DFT results

LDA run on Ag4Al3, (100) film, about 11 Å thick ({211} on the underlying cubic axes), with Cu for the outermost Ag finished: D(E) averaged from about 0.2 eV below to about 0.2 eV above E_F = 0.346 states/eV per atom
GGA-PBEsol run on monoclinic BaCuO7Si2Sr (P21) finished: E_f = -2.6 eV per atom
GGA-PBEsol run on orthorhombic magnesium zirconium titanium oxide (MgZrTiO5) (Cmc21) finished: G_H = 63.81 GPa, isotropic Young's modulus in the Voigt–Reuss–Hill (VRH) scheme = 167.9 GPa, Poisson's ratio ν_H in the Hill approximation = 0.315
r2SCAN+rVV10 run on tetragonal intermetallic Ir8Co (I4/mmm), (110) surface plane, 11.4 Å slab finished: D(E) averaged from about 0.2 eV below to about 0.2 eV above E_F = 1.077 states/eV per atom
PBEsol+SOC run on MgZn3Si2O8 (C2), neutral Zn vacancy (site 2 of 2), 28-atom cell finished: net μ_spin per cell = 1.999 μ_B, highest spin moment of any atom = 0.249 μ_B, maximum on-site orbital magnetic moment (absolute value) = 0.009 μ_B
r²SCAN run on rhombohedral intermetallic Sc4IrCu2In (R-3m), (11-20) surface plane, 7.0 Å slab finished: ⟨d_NN⟩ = 2.710 Å, z_max − z_min of the slab's atomic positions = 5.279 Å, shortest interatomic distance d_min = 2.603 Å
r²SCAN run on MnFe2Pt2Ni (P2/m), Ag substituting for Pt, 1 in 16 finished: cell parameter a = 2.807 Å, unit-cell edge length b = 2.807 Å, lattice constant c = 10.20 Å, mean dopant–neighbour distance over the 12 closest atoms = 2.752 Å, change in average atomic volume = 0.370 %
r²SCAN run on orthorhombic intermetallic YScRhPd (Imm2) finished: K_0 = 118 GPa
DD-r2SCANH run on Na2ZrF6 (P-31m) finished: calculated widest band gap in the vicinity of the Fermi level = 13.43 eV, calculated energy of the lowest unoccupied state relative to the highest occupied state = 13.43 eV
rVV10 run on rhombohedral indium aluminum telluride (InAlTe3) (R3m), Sn on the Al site (Sn_Al), substitution level 1/7 finished: D(E) averaged from about 0.4 eV below to about 0.4 eV above E_F = 0.327 states/eV per atom
GGA-PBEsol run on RuIr3Co (C2/m) finished: cell parameter a = 9.737 Å, unit-cell edge length b = 2.695 Å, lattice constant c = 10.13 Å, D_calc = 18.45 g/cc, ⟨d_NN⟩ = 2.580 Å, ∠(a, c) of the conventional cell = 93.55 °
r2SCAN+D4+SOC run on monoclinic Cu2HgSe2SiTe2 (C2) finished: calculated energy of the lowest unoccupied state relative to the highest occupied state = 0.143 eV
HSE06+D3(BJ) run on trigonal Hf2S3Te (P-3m1) (remark: doubtful: it includes the strain energy of another functional's geometry) finished: mixing energy relative to HfS2 and HfTe2 in the P-3m1 structure = 24.99 meV/atom
HSE run on monoclinic calcium tungsten nitride (Ca2W2N5) (C2/m), (110) surface plane, 14.0 Å slab finished: ionization potential = 1.9 eV
r2SCAN+SOC run on orthorhombic hafnium boride (HfB) (Cmcm), (100) surface plane, 10.5 Å slab finished: calculated VBM–CBM gap = 0.0 eV [experiment: bulk HfB (phase not stated): band gap = 0 eV (a metal, no gap)]
r²SCAN run on monoclinic Li3O4Sb (P2/c), (110) surface plane, 7.6 Å slab finished: ionization potential = 4.7 eV
GAM run on hexagonal titanium gallium silicide (Ti6GaSi) (P-6m2), Al on the Si site (Al_Si), substitution level 1/6 finished: D(E) averaged from about 0.4 eV below to about 0.4 eV above E_F = 0.997 states/eV per atom
r²SCAN run on kesterite Cu2ZnGeS4 (I-4) finished: cell parameter a = 5.310 Å, lattice constant c = 10.52 Å [experiment: a = 5.342, c = 10.51 Å (X-ray diffraction)]
GGA-PBEsol run on Zn5S3Se2 (Imm2), (100) surface, 7.7 Å film finished: electron affinity = 3.7 eV
HISS run on monoclinic intermetallic Co4PdPt2Mn2 (C2/m) finished: D(E) averaged from about 0.4 eV below to about 0.4 eV above E_F = 0.298 states/eV per atom, spin polarization near the Fermi level = -36.19 %, highest spin moment of any atom = 4.116 μ_B
SCAN+rVV10 run on tetragonal AsSb2Sn3 (I4/mmm) finished: D(E) averaged from about 0.2 eV below to about 0.2 eV above E_F = 0.436 states/eV per atom
GGA-PBEsol run on trigonal AlIn3N3P (P3m1), (11-20) surface plane, 8.9 Å slab finished: surface energy γ = 0.6 J/m^2
GGA-PBEsol run on EuRu2As2 (I4/mmm), (101) surface, 11.6 Å film finished: D(E) averaged from about 0.2 eV below to about 0.2 eV above E_F = 1.195 states/eV per atom, spin polarization near the Fermi level = 43.54 %, highest spin moment of any atom = 6.759 μ_B
optB88-vdW run on orthorhombic rubidium potassium silver phosphide (RbKAgP) (Amm2), Sr on the Rb site (Sr_Rb), substitution level 1/8 (remark: doubtful: it includes the strain energy of another functional's geometry) finished: substitution energy = -0.1 eV